Relaxed structures from a DFT study of Sn on S's site in CdS (F-43m)

They can include metastable forms and reference structures, such as a clean host or a free molecule. Learned potentials proposed many of the starting structures, and made any amorphous part.

A periodic cell (Cd27S26Sn, charge +2), relaxed in r2SCAN:
54
Lattice="-8.8163 0 8.8163 0 8.8163 8.8163 -8.8163 8.8163 0" pbc="T T T"
Cd -3.002 2.936 0.085
Cd -5.918 5.894 0.074
Cd -8.741 5.881 3.009
Cd -11.704 8.863 3.023
Cd -3.349 6.23 3.152
Cd -8.126 11.175 3.272
S -4.415 4.372 4.426
S -7.321 7.367 4.465
S -10.174 10.236 4.479
Cd -0.053 5.765 5.814
Cd -3.08 8.761 5.815
Cd -11.621 11.779 5.818
Cd -5.857 5.914 5.867
Cd -11.748 5.888 5.95
Cd -8.814 8.736 6.02
Cd -5.81 11.786 6.03
S -13.122 10.229 7.26
S -7.338 4.306 7.421
S -4.405 7.289 7.412
S -7.328 10.267 7.406
S -10.3 13.232 7.409
S -10.3 7.286 7.489
Cd -0.347 8.343 8.378
Cd -14.112 12.045 8.544
Cd -8.813 11.742 8.838
Cd -8.821 5.899 8.945
Cd -11.76 8.816 8.899
Cd -5.872 8.812 8.861
Cd -11.717 14.722 8.912
Sn -8.316 2.352 9.139
S -9.877 3.95 10.285
S -7.317 7.324 10.347
S -13.466 7.564 10.329
S -4.383 10.238 10.346
S -10.296 10.292 10.321
S -7.36 13.21 10.317
S -13.152 13.258 10.416
S -10.228 16.185 10.361
Cd -8.838 8.806 11.741
Cd -15.027 9.183 11.696
Cd -5.884 11.741 11.732
Cd -11.72 11.711 11.862
Cd -14.695 14.723 11.851
S -10.311 7.314 13.217
S -7.336 10.248 13.201
S -13.282 10.299 13.261
S -16.076 13.201 13.314
S -10.287 13.268 13.259
S -13.158 16.155 13.257
Cd -5.862 8.811 14.638
Cd -8.823 11.732 14.552
S -10.382 10.277 16.067
S -16.123 16.07 16.053
S -13.183 13.274 16.297

A periodic cell (Cd27S26Sn, charge +3, atomic moments summing to 0.5 μB), relaxed in r2SCAN:
54
Lattice="-8.8163 0 8.8163 0 8.8163 8.8163 -8.8163 8.8163 0" pbc="T T T"
Cd -5.882 5.825 0.059
Cd -5.873 2.931 2.968
Cd -8.766 5.809 2.96
Cd -2.938 5.874 3.04
Cd -5.624 8.564 3.193
Cd -8.826 11.812 3.307
S -7.349 7.303 4.448
S -4.378 4.355 4.45
S -10.287 10.211 4.456
Cd -11.765 5.889 5.881
Cd -5.796 5.903 5.871
Cd -2.981 8.749 5.866
Cd -8.78 8.807 5.935
Cd -11.701 11.725 5.914
Cd -5.867 11.719 5.949
Cd -8.795 14.647 5.917
S -10.316 7.357 7.332
S -7.364 4.372 7.42
S -4.377 7.302 7.409
S -13.186 10.212 7.352
S -7.331 10.259 7.378
S -10.274 13.206 7.391
Cd -0.342 8.315 8.496
Cd -5.383 3.238 8.573
Cd -8.83 6.084 8.833
Cd -5.876 8.804 8.827
Cd -8.797 11.733 8.837
Cd -3.148 11.757 8.832
Cd -11.702 8.818 8.873
Cd -11.719 14.669 8.883
Sn -8.494 2.637 9.194
S -10.212 4.316 10.235
S -13.174 7.286 10.294
S -7.321 7.351 10.329
S -4.431 10.249 10.324
S -10.251 10.261 10.315
S -7.331 13.179 10.312
S -13.165 13.243 10.414
S -10.286 16.124 10.398
Cd -5.863 5.94 11.793
Cd -8.811 8.806 11.784
Cd -2.978 8.827 11.782
Cd -11.676 11.711 11.786
S -7.334 10.261 13.238
S -10.249 7.309 13.269
S -13.202 10.294 13.256
S -10.294 13.237 13.25
S -16.062 13.254 13.299
S -13.209 16.17 13.256
Cd -8.817 11.749 14.564
Cd -5.873 8.822 14.669
S -10.295 10.293 16.204
S -13.236 13.251 16.154
S -16.086 16.122 16.165

A periodic cell (Cd27S26Sn, charge +3, atomic moments summing to 0.5 μB), relaxed in r2SCAN:
54
Lattice="-8.8163 0 8.8163 0 8.8163 8.8163 -8.8163 8.8163 0" pbc="T T T"
Cd -5.864 5.818 0.064
Cd -5.866 2.936 2.96
Cd -8.76 5.816 2.964
Cd -2.95 5.896 3.048
Cd -5.644 8.595 3.18
Cd -9.003 11.96 3.38
S -4.372 4.352 4.45
S -7.341 7.301 4.455
S -10.294 10.197 4.455
Cd -11.766 5.89 5.876
Cd -5.776 5.897 5.873
Cd -2.947 8.738 5.878
Cd -8.769 8.808 5.936
Cd -11.716 11.714 5.925
Cd -8.77 14.652 5.928
Cd -5.862 11.705 5.952
S -10.314 7.354 7.327
S -13.189 10.199 7.349
S -7.364 4.362 7.4
S -4.364 7.305 7.411
S -7.331 10.258 7.386
S -10.266 13.199 7.378
Cd -0.286 8.329 8.544
Cd -14.246 11.984 8.621
Cd -8.824 6.072 8.816
Cd -5.869 8.799 8.826
Cd -8.799 11.735 8.841
Cd -3.127 11.757 8.832
Cd -11.705 8.808 8.872
Cd -11.714 14.654 8.874
Sn -8.497 2.656 9.147
S -10.239 4.353 10.271
S -13.184 7.299 10.3
S -7.324 7.344 10.319
S -10.259 10.261 10.31
S -4.424 10.252 10.316
S -7.331 13.183 10.311
S -13.17 13.235 10.401
S -10.29 16.114 10.395
Cd -5.867 5.929 11.779
Cd -8.817 8.803 11.77
Cd -2.984 8.817 11.771
Cd -11.69 11.706 11.783
S -7.329 10.255 13.219
S -10.304 13.242 13.235
S -13.215 16.159 13.245
S -10.23 7.305 13.275
S -13.182 10.283 13.277
S -16.061 13.232 13.288
Cd -8.809 11.76 14.524
Cd -5.873 8.818 14.657
S -10.245 10.304 16.219
S -13.226 13.242 16.152
S -16.067 16.117 16.169
